First-principles data

Q: What does r2SCAN+rVV10 give for TiNbCo5Al (P4/mmm)?
A: The electronic DOS in a window of about ±0.4 eV centered on the Fermi energy is 0.430 states/eV per atom, the spin polarization P close to the Fermi level is -11.76 % and the maximum spin magnetic moment on a single atom is 1.234 μ_B.

Task: estimate the vdW-DF2 result for a film with its surfaces parallel to the (100) planes of BaAu₃Ge (approximately 12 Å thick, indexed in the unit cell of the ordered structure).
Answer: electronic DOS in a window of about ±0.2 eV centered on the Fermi energy 0.450 states/eV per atom

Task: estimate the HSE06 result for Gd₂Au₂Sn (P4/mbm, No. 127).
Answer: calculated VBM–CBM gap 0.0 eV

When bulk SrCuSF (P4/nmm) is measured, the band gap is 3.1 eV.
Q: What does HISS give for the SrCuSF (1 0 0) surface (P4/nmm, No. 129) (d_slab = 13.6 Å)?
A: The calculated VBM–CBM gap is 3.1 eV.

Task: estimate the HSE06 result for a S dopant on a N site (S(N)) in P₄N₃Cl₁₁ (R3, No. 146) (1-in-6 replacement).
Answer: calculated largest energy gap near the Fermi level 2.089 eV, calculated energy separation between the highest filled and lowest empty states 1.612 eV, total spin moment per cell 1 μ_B and maximum spin magnetic moment on a single atom 0.252 μ_B

Task: estimate the r2SCAN+D3(BJ)-ATM result for MgCu₂Zn₄ (R3̄m, No. 166).
Answer: calculated VBM–CBM gap 0.0 eV

Task: estimate the r²SCAN result for an Y dopant on a Sr site (Y(Sr)) in SrCa₂Cu₂ (P4/mbm, No. 127) (1-in-6 replacement).
Answer: substitution energy -0.3 eV

Q: What does r2SCAN+D3(BJ) give for CuAgC₈N₆ (Cm, No. 8) (remark: doubtful: it relaxed to a cell whose proportions differ from the given one's by over 8%)?
A: The V/N is 14 Å^3/atom.

Q: What does PBEsol give for the V₂TiMoO₈ (0 0 1) surface (Immm, No. 71) (d_slab = 9.8 Å)?
A: The work function Φ is 4.9 eV.

Q: What does r2SCAN+SOC give for a Se dopant on a Te site (Se(Te)) (4-fold site) in MoSn₃S₄Te₄ (Cm, No. 8) (1-in-8 replacement) (remark: doubtful: it includes the strain energy of another functional's geometry)?
A: The substitution energy is -0.5 eV.

Task: estimate the PBEsol result for neutral antisite Al on the Ga sublattice (Al(Ga)) in CoGa₄Al (I4/mcm, No. 140) (supercell of 24 atoms).
Answer: electronic DOS in a window of about ±0.4 eV centered on the Fermi energy 0.402 states/eV per atom

Task: estimate the r²SCAN result for W₂CoRuCu₃Ni (C2/m, No. 12).
Answer: formation energy 0.3 eV per atom

Task: estimate the r²SCAN result for YGa₂Sb (P4/mmm, No. 123).
Answer: lattice parameter a 4.510 Å and lattice constant c 4.317 Å

Task: estimate the r²SCAN result for a neutral Mg vacancy (next to 1 Ca, 12 Mg and 1 Pd) in CaMg11Pd (C2/m) (52-atom cell, from the pure elements).
Answer: E_form 1.0 eV

Q: What does BEEF-vdW give for the Zr₃Rh₂NiGa₃ (101̄0) surface (P6̄2m, No. 189) (d_slab = 18.5 Å) (remark: doubtful: it includes the strain energy of another functional's geometry)?
A: The surface formation energy is 1.9 J/m2.

Task: estimate the HISS result for a two-dimensional (2D) nanosheet of MoVS₃Se (Pm, No. 6) (1 layer thick).
Answer: calculated VBM–CBM gap 0.0 eV

Q: What does PET-MAD-S 1.6+D3(BJ) (machine-learned potential) give for a Sn dopant on a Sb site (Sn(Sb)) in Ga₄GeSb₂Te (I4̄2m, No. 121) (1-in-10 replacement)?
A: The substitution energy is 0.8 eV.

Q: What does MS1 give for a neutral Ga vacancy (V(Ga)) in Zr₃Ru₄Ga (P4/mmm, No. 123) (supercell of 32 atoms)?
A: The electronic DOS in a window of about ±0.4 eV centered on the Fermi energy is 0.415 states/eV per atom.

Q: What does HSE06 give for the (110) surface of Co2AlSi (P4/mmm) (7.6 Å film)?
A: The calculated VBM–CBM gap is 0.0 eV.

Task: estimate the r²SCAN result for a vanadium dopant on a Nb site (7-fold site) in Nb₅Se₄ (I4/m, No. 87) (1-in-15 replacement).
Answer: lattice parameter a 9.901 Å, lattice constant c 3.450 Å, mean distance between the dopant and its 7 nearest neighbours 2.660 Å and relative change in volume per atom -0.837 %

Task: estimate the r2SCAN+rVV10 result for a Sb dopant on a Te site (Sb(Te)) (site 4 of 5) in Hf₂Pt₂Se₃Te₅ (Cm, No. 8) (20% Sb-doped).
Answer: electronic DOS in a window of about ±0.4 eV centered on the Fermi energy 0.231 states/eV per atom

Task: estimate the PBEsol result for the CoNi₄ (1 0 0) surface (C2/m, No. 12) (d_slab = 10.6 Å).
Answer: average nearest-neighbor distance 2.402 Å, slab thickness between the outermost nuclei 9.678 Å and shortest nearest-neighbor distance 2.370 Å

Q: What does PET-OMat-S (machine-learned potential) give for Co₂PdNi₅ (R3m, No. 160)?
A: The lowest Γ-point phonon frequency excluding acoustic modes (imaginary reported as negative) is 54.00 cm⁻¹.

Task: estimate the HSE12 result for the YIrPtSi₂ (1 0 0) surface (P4/nmm, No. 129) (d_slab = 6.1 Å).
Answer: electronic DOS in a window of about ±0.2 eV centered on the Fermi energy 0.570 states/eV per atom

Q: What does r²SCAN give for MgAl2Se2S2 (C2)?
A: The vt (polycrystal) is 2.718 km/s and the ΘD (elastic) is 315.1 K.

Task: estimate the PET-OMat-S (machine-learned potential) result for Al₂Mo₅ (R3̄m, No. 166).
Answer: V/N 16 Å^3/atom

Q: What does MS1 give for Bi substituting for Te (site 5 of 6) in WMo3S2Te6 (P3m1) (1 in 18) (remark: doubtful: it includes the strain energy of another functional's geometry)?
A: The substitution energy is 1.1 eV.

Task: estimate the r2SCAN+D3(BJ) result for a two-dimensional (2D) nanosheet of Hf₂VSnS₈ (P2/m, No. 10) (2-layer).
Answer: average nearest-neighbor distance 2.459 Å, height difference Δz between the highest and lowest atoms 9.076 Å and mean interlayer distance 5.898 Å

Task: estimate the r²SCAN result for TiTa3W2N6 (P3m1).
Answer: electronic DOS in a window of about ±0.4 eV centered on the Fermi energy 0.312 states/eV per atom, spin polarization P close to the Fermi level -18.32 % and maximum spin magnetic moment on a single atom 0.301 μ_B

Q: What does HSE06 give for a film with its surfaces parallel to the (110) planes of Mg₄AgIn₅ (around 9 Å in thickness)?
A: The work function Φ is 4.0 eV.

Q: What does HSE06 give for Hf₃PTe₃ (P2₁/m, No. 11) (remark: doubtful: it includes the strain energy of another functional's geometry)?
A: The formation energy is -1.1 eV per atom.

Task: estimate the LDA result for the Zr₂ZnIn (1 1 0) surface (P4/mmm, No. 123) (d_slab = 8.6 Å).
Answer: electronic DOS in a window of about ±0.2 eV centered on the Fermi energy 1.012 states/eV per atom